Q: What does PBEsol give for NbTa5O15 [P1]?
A: The electron band mass is 2.69 m_e.

Task: estimate the HSE06@PBE result for a two-dimensional (2D) nanosheet of PbGeO2 [Pc] (1L).
Answer: valence band maximum below the vacuum level 5.33 eV

Task: estimate the LDA+SOC result for a (11-20) slab of HfSe (around 9 Å in thickness).
Answer: workfunction 3.84 eV

Task: estimate the PBE result for the (001) surface of AuCuFe2Bi2 [P-4m2] (22.7 Å film).
Answer: workfunction 3.88 eV

Q: What does HSE06 give for SnPtS (001) [P2_13] (6.1 Å thick film)?
A: The electron affinity (EA) is 4.42 eV.

Q: What does MACE-MPA-0 (machine-learned potential) give for a neutral Mg vacancy in MgAl2S4 [Pnma] (28-atom cell, from the pure elements)?
A: The formation energy is 4.80 eV.

Q: What does MACE-MPA-0 (machine-learned potential) give for Ni2IrCoSi8 [R-3m]?
A: The second-order elastic constant C44 is 51.07 GPa, the max. Γ phonon freq. (computed cell) is 348.7 cm-1, the Voigt-Reuss-Hill Poisson ratio ν_VRH is 0.376, the longitudinal wave velocity of the polycrystalline aggregate is 6.353 km s⁻¹, the transverse sound velocity v_t of the polycrystalline aggregate is 2.834 km s⁻¹ and the Debye temperature from elastic constants is 396.4 K.

Task: estimate the PET-OMat-S (machine-learned potential) result for the (110) surface of cristobalite-like GeSe2 [I-42d] (10.2 Å film).
Answer: surface formation energy 0.39 J m-2

Task: estimate the LDA result for NiTiSi (100) [P4/nmm] (7.2 Å thick film).
Answer: DOS within ~0.2 eV of E_F 1.073 states/eV per atom

Q: What does HSE06@PBE give for ordered In0.5Ga0.25Al0.25N (010) [Cm] (5.0 Å thick film)?
A: The computed direct band gap is 1.684 eV.

Task: estimate the PBE+D3(BJ) result for HfZrSe6 [Pm].
Answer: mean atomic volume 22.8 Å^3/atom

Q: What does vdW-DF2 give for NiPd2PtSi4 [Pm]?
A: The DOS within ~0.4 eV of E_F is 0.278 states/eV per atom.

Task: estimate the PBE result for a neutral missing nitrogen atom (site 2 of 6) in AlIn2N3 [P3m1] (48 atoms/cell).
Answer: average outward displacement of the defect's nearest neighbors 0.068 Å and greatest distance moved by any host atom 0.294 Å

Q: What does PBE+D3(BJ) give for a neutral gallium-on-selenium antisite (site 2 of 2) in ordered In0.25Ga0.75Te0.5Se0.5 [P3m1] (32 atoms/cell)?
A: The average outward displacement of the defect's nearest neighbors is -0.080 Å and the greatest distance moved by any host atom is 0.165 Å.

Task: estimate the LDA result for Co2CaAs2 (101) [I4/mmm] (11.0 Å thick film).
Answer: computed E_gap 0.00 eV

Q: What does PBE give for Al4CuPt (100) [I422] (12.3 Å thick film)?
A: The surface formation energy is 1.34 J m-2.

Task: estimate the PBEsol result for Fe6ZrSi3Ge3 [P3m1] (remark: not the ground state).
Answer: heat of formation -0.46 eV atom⁻¹

Q: What does rSCAN give for trigonal tellurium (0001) (6.0 Å thick film) (remark: doubtful: it includes the strain energy of another functional's geometry)?
A: The surface formation energy is 0.23 J m-2.

Q: What does LDA give for wurtzite magnesium oxide (10-10) [P6_3mc] (8.6 Å thick film)?
A: The valence band maximum below the vacuum level is 5.54 eV.
In the lab, MgO (Fm-3m) shows an ionisation energy of 6.7 eV (MIES).

Task: estimate the LDA result for a neutral missing nitrogen atom (site 1 of 2) in AlAuC2N4 [C2/m] (24 atoms/cell) (remark: doubtful).
Answer: total spin moment m_s of the cell 0.006 μ_B and largest atomic spin magnetic moment 0.002 μ_B

Q: What does LDA give for monoclinic zirconium dioxide (010) [P2_1/c] (7.8 Å thick film)?
A: The computed E_gap is 2.19 eV.
In the lab, bulk ZrO2 (P21/c) shows a band gap of 5.5 eV.

Q: What does PBE give for a (110) film of BN (about 9 Å thick)?
A: The electron affinity (EA) is 4.35 eV.

Q: What does vdW-DF-C09 give for Pd2MoNbSi2 (100) [Pmn2_1] (7.4 Å thick film) (remark: doubtful: it includes the strain energy of another functional's geometry)?
A: The surface formation energy is 2.69 J m-2.

Task: estimate the PBEsol result for a neutral Al vacancy (site 2 of 4) in Al4HfZrC5 [R3m] (33-atom cell).
Answer: DOS within ~0.4 eV of E_F 0.268 states/eV per atom